Compound, Space group, System, Theory, Result, measured
Pd2Zr, #12, without spin polarization, DFT-r2SCAN, volume 17.3 A^3/atom, -
β-MnNaO2, -, -, r²SCAN+U, volume 10.8 A^3/atom, volume = 10.84 Å³/atom (diffraction)
Sc2CuTlSe4, #160, -, DFT-r2SCAN, volume 23.5 A^3/atom, -
BeBaS2, #14, -, a learned potential, "ΔE (lowest other structure found in a search minus this crystal, both relaxed by MLIP only) -5 meV per atom", -
VUO5F, #12, -, DFT-r2SCAN, net magnetization 0.00 μB per atom, -
inverse spinel SnMg2O4, #74, -, DFT-r2SCAN, theoretical minimum direct band gap 3.46 eV, -
Ru2AcB2(111) surface, #70, -, DFT-r2SCAN, surface energy γ 1.45 J m⁻², -
Sc4Ba3O9, #148, -, DFT-r2SCAN, theoretical minimum direct band gap 4.22 eV, -
Rh2TiSn, Fm-3m, -, DFT-r2SCAN, ΔE_f -0.70 eV per atom, -
Al2Rb2Si3O10, #43, substitutional fluorine impurity at the oxygen site (F_O), "r²SCAN, against HSE06's band edges", deepest defect level measured from the nearest band edge 1.44 eV; dopant donor ionization energy E_C − E_D 1.44 eV; acceptor level above the VBM 5.07 eV, -
Ir2LuCa, #225, -, DFT-PBE, ΔE_f -0.48 eV per atom, -
Pd3K2As(0001) surface, #194, a different cut, DFT-r2SCAN, surface energy γ 0.34 J m⁻², -